First-principles data

Pb3CdZnSe5 (Cm) was studied in GGA-PBE, where its a equals 14.04 angstrom, its lattice parameter b equals 4.110 angstrom, its c-axis lattice parameter equals 10.54 angstrom, its theoretical density equals 7.248 g cm⁻³, its average nearest-neighbor distance equals 2.776 angstrom and its interaxial angle β in the conventional cell equals 115.9 °.

ordered SrHf0.5Zr0.5O3 (I4/m) was studied in DFT-LDA, where its a equals 5.668 angstrom, its c-axis lattice parameter equals 8.240 angstrom, its theoretical density equals 6.787 g cm⁻³, its average nearest-neighbor distance equals 2.156 angstrom and its mean separation ⟨d⟩ between oxygen and its 2 closest neighbors equals 2.062 angstrom.

The Br_S defect (site 2 of 4) in ordered W0.75Mo0.25S2 (Pmm2) (1/16 substitution) was studied in PBE+D3(BJ), where its a equals 3.154 angstrom, its lattice parameter b equals 12.21 angstrom, its c-axis lattice parameter equals 5.462 angstrom, its mean dopant-site bond length (CN = 3) equals 2.634 angstrom and its atomic volume change ΔΩ/Ω0 equals 0.864 %.

Within GGA-PBE, MnP-type NiGe is found to have an a of 5.400 angstrom, a lattice parameter b of 3.481 angstrom, a c-axis lattice parameter of 5.846 angstrom, a theoretical density of 7.938 g cm⁻³, an average nearest-neighbor distance of 2.355 angstrom and a minimum atomic pair distance r_min of 2.355 angstrom. Experimentally, it has a = 5.381, b = 3.428, c = 5.811 Å (diffraction, on the paper's own axes).

Within PBE+D3(BJ), Hf substituting for Ti in β-TiBr3 (P63/mcm) (1 in 6) is found to have an a of 6.577 angstrom, a c-axis lattice parameter of 5.992 angstrom, a mean dopant-site bond length (CN = 6) of 2.619 angstrom and an atomic volume change ΔΩ/Ω0 of 2.488 %.

HfNb17N18 (Imm2) was studied in r²SCAN, where its a equals 8.717 angstrom, its lattice parameter b equals 8.718 angstrom and its c-axis lattice parameter equals 10.34 angstrom.

Within GGA-PBEsol, TiBiRu2O6 (R3) is found to have an a of 5.135 angstrom, a c-axis lattice parameter of 15.14 angstrom, a theoretical density of 7.998 g cm⁻³, an average nearest-neighbor distance of 2.007 angstrom and a mean separation ⟨d⟩ between ruthenium and its 6 closest neighbors of 2.078 angstrom.

Within r²SCAN, the O_N defect in TaNbCN (Pmm2) (12.5% O doping) is found to have an a of 2.872 angstrom, a lattice parameter b of 3.004 angstrom, a c-axis lattice parameter of 5.178 angstrom, a mean dopant-site bond length (CN = 6) of 2.283 angstrom and an atomic volume change ΔΩ/Ω0 of 0.048 %.

In2Ga4PAs5 (Pm) was studied in GGA-PBE, where its a equals 7.183 angstrom, its lattice parameter b equals 4.141 angstrom, its c-axis lattice parameter equals 10.13 angstrom, its theoretical density equals 5.035 g cm⁻³, its average nearest-neighbor distance equals 2.482 angstrom and its interaxial angle β in the conventional cell equals 90.09 °.

The N_C defect in Hf2CO (R-3m) (25% N doping) was studied in GGA-PBEsol, where its a equals 3.214 angstrom, its c-axis lattice parameter equals 15.77 angstrom, its mean dopant-site bond length (CN = 6) equals 2.222 angstrom and its atomic volume change ΔΩ/Ω0 equals -1.067 %.

Within GGA-PBEsol, scotlandite (PbSO3) is found to have an a of 4.474 angstrom, a lattice parameter b of 5.319 angstrom and a c-axis lattice parameter of 6.316 angstrom. In experiments on it, a = 4.505, b = 5.333, c = 6.405 Å (X-ray diffraction, on the paper's own axes).

CoNi2Al3 (P4/mmm) was studied in GGA-PBEsol, where its a equals 2.828 angstrom, its c-axis lattice parameter equals 8.733 angstrom, its theoretical density equals 6.116 g cm⁻³, its average nearest-neighbor distance equals 2.469 angstrom and its minimum atomic pair distance r_min equals 2.460 angstrom.

TiAl (Pmmm) was studied in GGA-PBEsol, where its a equals 3.034 angstrom, its lattice parameter b equals 3.780 angstrom, its c-axis lattice parameter equals 8.525 angstrom, its theoretical density equals 3.813 g cm⁻³, its average nearest-neighbor distance equals 2.807 angstrom and its minimum atomic pair distance r_min equals 2.804 angstrom. Measurements on TiAl (P4/mmm) find a density of 3833 kg/m³ (alloy with 0.5% Cr).

Within GGA-PBEsol, the O_N defect (next to 1 Al and 3 In) in ordered In0.5Al0.5N (P3m1) (+1% biaxial strain in the (0001) plane (indexed on the ordered cell), 12.5% O doping) is found to have an a of 3.340 angstrom, a c-axis lattice parameter of 5.472 angstrom, a mean dopant-site bond length (CN = 4) of 2.089 angstrom and an atomic volume change ΔΩ/Ω0 of 1.198 %.

The As_Si defect (next to 2 Co, 2 Ni and 6 Si) in CoNi3Si8 (Pmmm) (6.25% As doping) was studied in GGA-PBEsol, where its a equals 3.809 angstrom, its lattice parameter b equals 5.396 angstrom, its c-axis lattice parameter equals 7.612 angstrom, its mean dopant-site bond length (CN = 10) equals 2.591 angstrom and its atomic volume change ΔΩ/Ω0 equals 1.854 %.

Within GGA-PBEsol, OsSbSe (P21/c) is found to have an a of 6.382 angstrom, a lattice parameter b of 6.307 angstrom, a c-axis lattice parameter of 6.424 angstrom, a theoretical density of 10.91 g cm⁻³, an average nearest-neighbor distance of 2.506 angstrom and an interaxial angle β in the conventional cell of 113.0 °. Experiment gives OsSbSe (P21/c) a density of 10.89 g/cm³ (arsenopyrite type, 298 K, X-ray density).

ordered MoS1.25Se0.75 (P3m1) was studied in PBE+D3(BJ), where its a equals 3.195 angstrom and its c-axis lattice parameter equals 24.64 angstrom.

Sc4In3N7 (C2/m) was studied in r²SCAN, where its a equals 10.23 angstrom, its lattice parameter b equals 4.569 angstrom, its c-axis lattice parameter equals 7.221 angstrom and its interaxial angle β in the conventional cell equals 98.46 °.

Within PBE+D3(BJ), In2BiF (P4/nmm) is found to have an a of 4.065 angstrom and a c-axis lattice parameter of 12.27 angstrom.

Within GGA-PBE, Nb2BP (P63/mmc) is found to have an a of 3.339 angstrom, a c-axis lattice parameter of 11.72 angstrom, a theoretical density of 6.678 g cm⁻³, an average nearest-neighbor distance of 2.359 angstrom and a minimum atomic pair distance r_min of 2.290 angstrom.

Sb substituting for Sn in α-SnO (P4/nmm) (1 in 16) was studied in PBE+D3(BJ), where its a equals 3.827 angstrom, its c-axis lattice parameter equals 4.673 angstrom, its mean dopant-site bond length (CN = 4) equals 2.123 angstrom and its atomic volume change ΔΩ/Ω0 equals -1.955 %.

NaScHgCd (P4mm) was studied in GGA-PBEsol, where its a equals 3.474 angstrom, its c-axis lattice parameter equals 7.467 angstrom, its theoretical density equals 7.021 g cm⁻³, its average nearest-neighbor distance equals 3.023 angstrom and its minimum atomic pair distance r_min equals 2.946 angstrom.

Within GGA-PBE, Na2CaOF2 (P4/mmm) is found to have an a of 4.709 angstrom and a c-axis lattice parameter of 4.595 angstrom.

ordered Hf0.5Ti0.5H2 (R-3m) was studied in GGA-PBE, where its a equals 3.303 angstrom, its c-axis lattice parameter equals 15.38 angstrom, its theoretical density equals 7.899 g cm⁻³, its average nearest-neighbor distance equals 1.947 angstrom and its minimum atomic pair distance r_min equals 1.899 angstrom.

Ge substituting for Si (next to 4 Al, 2 In and 3 Mg) in MgInAl2Si2 (Pmn21) (1 in 8) was studied in DFT-LDA, where its a equals 3.981 angstrom, its lattice parameter b equals 7.321 angstrom, its c-axis lattice parameter equals 7.565 angstrom, its mean dopant-site bond length (CN = 9) equals 2.799 angstrom and its atomic volume change ΔΩ/Ω0 equals 0.621 %.

Within GGA-PBEsol, the O_N defect in ordered In0.25Ga0.25Al0.5N (P-42m) (1/16 substitution) is found to have an a of 4.570 angstrom, a c-axis lattice parameter of 4.572 angstrom, a mean dopant-site bond length (CN = 4) of 2.045 angstrom and an atomic volume change ΔΩ/Ω0 of 0.930 %.

MnP-type PtGe (Pnma) was studied in GGA-PBEsol, where its a equals 5.742 angstrom, its lattice parameter b equals 3.696 angstrom, its c-axis lattice parameter equals 6.099 angstrom, its theoretical density equals 13.74 g cm⁻³, its average nearest-neighbor distance equals 2.488 angstrom and its minimum atomic pair distance r_min equals 2.488 angstrom. Experiment gives it a = 5.75, b = 3.72, c = 6.11 Å (powder, X-ray diffraction, on the paper's own axes).

Mo substituting for W (site 2 of 4) in W4S5Se3 (P3m1) (1 in 12) was studied in PBE+D3(BJ), where its a equals 3.198 angstrom, its c-axis lattice parameter equals 24.73 angstrom, its mean dopant-site bond length (CN = 6) equals 2.465 angstrom and its atomic volume change ΔΩ/Ω0 equals -0.054 %.

Cu3Se2 (Cmm2) was studied in GGA-PBEsol, where its a equals 5.336 angstrom, its lattice parameter b equals 5.363 angstrom and its c-axis lattice parameter equals 5.692 angstrom.

The Bi_Se defect (next to 3 W) in TaWS2Se2 (P3m1) (1/8 substitution) was studied in PBE+D3(BJ), where its a equals 3.294 angstrom, its c-axis lattice parameter equals 12.54 angstrom, its mean dopant-site bond length (CN = 3) equals 2.904 angstrom and its atomic volume change ΔΩ/Ω0 equals 1.558 %.

Within GGA-PBEsol, Sc6InN7 (R-3m) is found to have an a of 3.188 angstrom and a c-axis lattice parameter of 54.35 angstrom.

ordered Mg0.6Zn0.4O (R-3m) was studied in GGA-PBE, where its a equals 3.030 angstrom and its c-axis lattice parameter equals 37.10 angstrom.